According to r2SCAN+U, murdochite-type MnNi6O8 (space group Fm-3m) has a bulk modulus of 185 GPa. According to r2SCAN, cubic Au7Li16Na6 (space group Fm-3m) has a bulk modulus of 28 GPa. According to r2SCAN+rVV10, tetragonal MgO5Zn4 (space group P42/m) has a volume of 12 Å³/atom. At the HSE06 level, orthorhombic beryllium silicon nitride (BeSiN2) (space group Pna21) shows a theoretical band gap of 5.5 eV. According to HSE06, hexagonal BaGd3O13Si3Y (space group P63) has a theoretical band gap of 6.4 eV. At the r2SCAN level, RbNaLu2O4 (space group P63/mmc) shows a static permittivity that screens a point charge of 13.3. According to r2SCAN+U, trigonal O7Si2Te (space group P-31c) has a magnetic moment of 0.0 μB/atom. According to r2SCAN+rVV10, monoclinic CaCl6K2Sn (space group P21/c) has a shear modulus of 10 GPa and a Young's modulus of 26 GPa. According to HSEsol, monoclinic AgCl32Cs15I16Pd8 (space group C2) has a magnetic moment of 0.0 μB/atom. At the the study of a defect in HSE06 (with r2SCAN+rVV10's lattice and size correction) level, a S vacancy (VS) in monoclinic AsS2SbSe (space group P21) shows a distance of the anion vacancy's deepest level from a band edge, by HSE06 of 0.64 eV. According to r2SCAN+U, a neutral vanadium vacancy (Vac_V) in monoclinic B2O4V (space group C2/c) has a change of the net moment by a vacancy of 1.01 μB. According to r2SCAN, against HSE06's band edges, Si on P's site in Ga2Al8As5P5 (space group P-4m2) has a defect's deepest level, from the nearer band edge of 0.36 eV, a defect's acceptor level, above the valence-band top of 0.36 eV, a defect's classical barrier to capture of 3.44 eV and a peak energy of the acceptor's emission of 1.34 eV. According to r2SCAN+rVV10, orthorhombic Cs3Nb9Sb7 (space group Amm2) has a mean surface energy of the equilibrium shape of 0.27 J/m², a share of the equilibrium shape on its main form of face of 80 %, a flatness of the equilibrium shape of 6.86, an elongation of the equilibrium shape of 1.08 and a formation energy of a 5 nm particle of -0.256 eV per atom. According to r2SCAN+rVV10, orthorhombic LiNaTe (space group Pnma) has a volume of 24 Å³/atom. Experimentally, LiNaTe (Pnma) has a volume of 25.07 Å³/atom (diffraction). According to r2SCAN+rVV10, orthorhombic C9GaRbTe2 (space group Fmmm) has a formation energy of -0.2 eV/atom. According to r2SCAN, the trigonal N8Zr7(0001) surface (space group P-3m1) has a work function of 2.8 eV. According to r2SCAN, the rhombohedral Al4C5Ti2(0001) surface (space group R-3m) has a work function of 3.9 eV. At the r2SCAN level, the tetragonal O35Pb4Sr11Ti10(110) surface (space group I4) shows a surface energy of 1.0 J/m2. At the r2SCAN level, monoclinic GeHf2SiZn2 (space group C2/m) shows a bulk modulus of 126 GPa. At the HSE06+D3 level, GeSi11C12 (space group P3m1) shows a formation energy of -0.3 eV/atom. According to r2SCAN, orthorhombic OSi3Sn6Zr18 (space group Amm2) (ISPIN = 1) has a volume of 21 Å³/atom. According to PBEsol, TiCrCo2Si2 (space group Pmn21) has a magnetic moment of 0.0 μB/atom. According to r2SCAN+rVV10, metallic silver (Ag) has a shear modulus of 32 GPa and a Young's modulus of 89 GPa. In experiments on it, the shear modulus is 30.3 GPa (293 K, isotropic aggregate) and the Young's modulus is 79 GPa (polycrystal, 291 K, worked, static or longitudinal vibrations). At the r2SCAN+rVV10 level, the rhombohedral Ge3K2Sr14Te9(12-32) surface (space group R3) (remark: perhaps lowered by a distortion) shows a surface energy of 0.7 J/m2. At the r2SCAN level, Sc3Nb6C8 (space group P-31m) shows a bulk modulus of 223 GPa. According to r2SCAN, triclinic Ir5La12O36Os (space group P-1) has a magnetic moment of 0.0 μB/atom. According to r2SCAN+rVV10, monoclinic Cd31CmAsTe23S8 (space group Cm) has a volume of 32 Å³/atom. At the r2SCAN+rVV10 level, Li3MgBeAl7Sb4Te8 (space group P1) shows a volume of 29 Å³/atom. At the r2SCAN+rVV10 level, CdIn2ZrS6 (space group I41md) shows a formation energy of -1.1 eV/atom. At the r2SCAN level, the trigonal Ni25Si9(10-10) surface (space group P-3) (ISPIN = 1) shows a work function of 4.9 eV. At the r2SCAN+rVV10 level, tetragonal Cu17Na2 (space group P4/nmm) shows a density of 7.07 g/cm³, an energy above competing phases of 40 meV/atom, a cohesive energy of 3.78 eV/atom and a states at Fermi level of 0.34 per eV per atom. At the r2SCAN level, cubic Co16Lu15Ni17 (space group F-43m) shows a largest atomic moment of 1.77 μB, a magnetisation of 0.37 T, a size of the spin polarisation at Fermi level of 41 % and a lead of parallel spins over the best other order of 45 meV per magnetic atom.